Computed values

monoclinic PtAu2 (C2/m, #12), +2.4% uniaxial strain along [100] by r2SCAN => density of states within about 0.2 eV of the Fermi level 0.440 states/eV per atom, uniaxial stress, positive in tension 1.371 GPa
orthorhombic BaO2 (Immm, #71) by HSE06 => density 5.127 g/cm³, mean distance to the nearest neighbour 1.884 Å, lattice constant a 4.455 Å, lattice constant b 4.706 Å, lattice constant c 5.232 Å, mean distance from the Ba site to its 8 nearest neighbours 2.735 Å [experiment: BaO2 (tetragonal, I4/mmm): density = 5.43 g/cm³]
orthorhombic FeAl (Imma, #74), +3% biaxial strain in the (001) plane, other dimensions held by HSE06 (remark: doubtful: it relaxed to a cell whose proportions differ from the given one's by over 8%) => calculated band gap 0.00 eV [experiment: unstrained FeAl (Pm-3m): band gap = 0 eV (metallic, no gap)]
tetragonal YZr2Al (P4/mmm, #123) by rVV10 => density of states within about 0.2 eV of the Fermi level 0.875 states/eV per atom
tetragonal AuAgIn4 (P4/mmm, #123) by r2SCAN => volume 23.8 Å³ per atom
monoclinic ZrPtSe2Te2 (Pm, #6) by LDA => density of states within about 0.4 eV of the Fermi level 0.242 states/eV per atom
cubic LiTiPdAl (F-43m, #216) by PBEsol => static permittivity 32.2
orthorhombic Mn4CN (Fdd2, #43) by HSE06 (remark: doubtful) => net moment 2.40 μB per atom
orthorhombic InAl3P3Sb (Pmm2, #25) by evGW0@r2SCAN => calculated smallest direct gap 1.765 eV
tetragonal K3VO4 (I-42m, #121) by r2SCAN => volume 20.1 Å³ per atom [experiment: volume = 17.82 Å³/atom (diffraction)]
trigonal CuNiSb2 (P-3m1, #164) by PBEsol+DMFT => largest lasting moment of a d shell in the paramagnet 0.034 μB, largest instantaneous moment of a d shell 0.957 μB, mass enhancement of the quasiparticles 1.087
monoclinic Sn4PbGeSi2 (Cm, #8), +3% biaxial strain in the (001) plane, other dimensions held by r2SCAN => mean distance to the nearest neighbour 2.650 Å, shortest distance from Si to its first shell of neighbours 2.473 Å, longest distance from Si to its first shell of neighbours 2.758 Å
β-TeO3, at 8 GPa by TASK => calculated smallest direct gap 2.770 eV
monoclinic In2SnI4 (C2/m, #12) by HSE06 => calculated smallest direct gap 2.334 eV, hole mass (harmonic mean over directions) 0.641 m_e
orthorhombic Ca2Pt5AuAl4 (Cmmm, #65) by r2SCAN => lowest optical phonon at the zone centre (negative if imaginary) 25.87 cm⁻¹
orthorhombic MgZnO2 (Pmmn, #59), at 8 GPa by HSE06+BSE => refractive index at 589 nm with excitons 1.931
trigonal Ta2CuCS2 (P3m1, #156) by HSE12s => calculated band gap 0.00 eV
tetragonal ScZr2Mg (I-4m2, #119) by PET-OMAD-S (machine-learned potential) => shear modulus (Hill average) 37.25 GPa, Young's modulus (Hill average) 95.77 GPa, elastic constant C11 95.80 GPa, elastic constant C12 67.85 GPa, elastic constant C13 54.77 GPa, elastic constant C33 124.7 GPa
tetragonal Pb3Ga2O6 (I4/mmm, #139) by TASK => mean electron mass 0.46 electron masses
rhombohedral InGaN2 (R-3m, #166), +1.6% biaxial strain in the (10-10) plane by PBEsol on HSE06 bands + spin-orbit coupling (remark: doubtful) => electron mobility at 300 K (mean over directions) 424.8 cm²/(V s), electron mobility at 300 K (in the strained plane, on average) 407.5 cm²/(V s), electron mobility at 300 K (normal to the strained plane) 459.5 cm²/(V s)
HgMg3STe3 (Amm2) by r2SCAN+rVV10 => hole mass (harmonic mean over directions) 0.375 m_e
chalcopyrite CdGeP2 (I-42d, #122), -1.5% uniaxial strain along [001], other dimensions held by PET-OMat-S (machine-learned potential) => lowest optical phonon at the zone centre (negative if imaginary) 61.67 cm⁻¹
theta-Al2O3 (C2/m), -1.5% uniaxial strain along [010], other dimensions held by r2SCAN (remark: without LO-TO splitting) => top optical phonon 853 cm⁻¹ [experiment: unstrained Al2O3 (corundum, R-3c): highest zone-centre phonon = 751 cm⁻¹ (ceramic, Raman backscattering)]
CrVO4-type InPO4 by LDA => calculated smallest direct gap 3.011 eV